GW (G0W0 from PBE) gives MgHgCl4 (space group P-4m2) a calculated smallest direct gap of 4.283 eV.
r²SCAN predicts that ordered Mg₀.₅Zn₀.₅O (space group No. 166) (+3% uniaxial strain along [11-20]) has a calculated smallest direct gap of 2.827 eV. Measurements on Mg0.5Zn0.5O (alloy, P63mc) find a band gap of 4.5 eV (film).
HSE06 predicts that NaBiZr₂O₆ (space group No. 123) has a calculated smallest direct gap of 3.843 eV.
HSE06 predicts that BaS₂ (space group No. 15) (+4.5% shear strain between [100] and [010]) has a calculated smallest direct gap of 2.566 eV.
PBE predicts that SrBF₄I (space group No. 216) has a calculated smallest direct gap of 4.664 eV.
LDA predicts that a sheet of Tl4O3 has a calculated smallest direct gap of 1.215 eV.
HSE06+D3(BJ) predicts that wurtzite InP (space group No. 186) has a calculated smallest direct gap of 1.281 eV. In experiments on InP (P63mc), the band gap is 1.42 eV (nanostructure, 300 K, photoluminescence).
HSE06@PBE gives NaLiNb₂O₆ (space group No. 146) (-1.5% biaxial strain in the (11-20) plane) a calculated smallest direct gap of 5.944 eV.